{"compound": "cubic NbAu2", "space_group": "Fd-3m", "method": "DFT-LDA", "volume [Å³/atom]": 17, "measured": "NbAu2 (P6/mmm): volume = 16.69 Å³/atom (diffraction)"}
{"compound": "monoclinic NbMo4", "space_group": "C2/m", "method": "DFT (r2SCAN)", "volume [Å³/atom]": 16}
{"compound": "hexagonal WMnGaC", "space_group": "P-6m2", "method": "DFT (PBEsol)", "volume [Å³/atom]": 12}
{"compound": "tetragonal PdAu6Sn", "space_group": "I4/mmm", "method": "DFT (PBEsol)", "volume [Å³/atom]": 17}
{"compound": "trigonal ordered Sn0.5Si0.375Ge0.125", "space_group": "P3m1", "method": "DFT (r2SCAN)", "volume [Å³/atom]": 27}
{"compound": "beta-magnesium molybdate", "space_group": "C2/m", "system": "-1.5% biaxial strain parallel to (001)", "method": "hybrid DFT (HSE06)", "volume [Å³/atom]": 13, "measured": "unstrained MgMoO4 (C2/m): volume = 13.23 Å³/atom (293 K, diffraction)"}
{"compound": "Nb3GaN", "space_group": "Cmcm", "method": "hybrid DFT (HSE06)", "volume [Å³/atom]": 14}
{"compound": "Al2TeSe2", "space_group": "P1", "method": "DFT (PBEsol)", "volume [Å³/atom]": 27}
{"compound": "monoclinic MgCd2Hg2S5", "space_group": "C2/m", "method": "DFT (r2SCAN)", "volume [Å³/atom]": 20}
{"compound": "orthorhombic Mo4CuPt2Ni", "space_group": "Amm2", "method": "MACE-MPA-0 (machine-learned potential)", "volume [Å³/atom]": 14}
{"compound": "orthorhombic Ti4CN3", "space_group": "Cmmm", "method": "MS0", "volume [Å³/atom]": 10}
{"compound": "hexagonal CaAs", "space_group": "P-62m", "system": "uniaxial strain ε = +1% along [0001]", "method": "DFT (PBEsol)", "volume [Å³/atom]": 26, "measured": "unstrained CaAs (P-62m): volume = 26.39 Å³/atom (diffraction)"}